Computed values

Within vdW-DF3-opt2, scheelite-type BaWO4 in I4_1/a is found to have a lattice constant a of 5.624 angstrom and a lattice constant c of 12.650 angstrom. When it is measured, a = 5.64, c = 12.689 Å (tetragonal). Sr in Fm-3m was studied in revPBE, where its K_0 equals 10 GPa. Experiment gives Sr (Fm-3m) a bulk modulus of 11.6 GPa (fcc). Within HSE, SrSeO4 in P2_1/c is found to have a calculated band gap of 6.07 eV. Within LAK, cubic TiBr4 is found to have a heat of formation of -1.35 eV/atom. Experiment gives it a formation enthalpy of -616.5 kJ/mol (powder, 298.15 K, calorimetry of the direct reaction of titanium with bromine).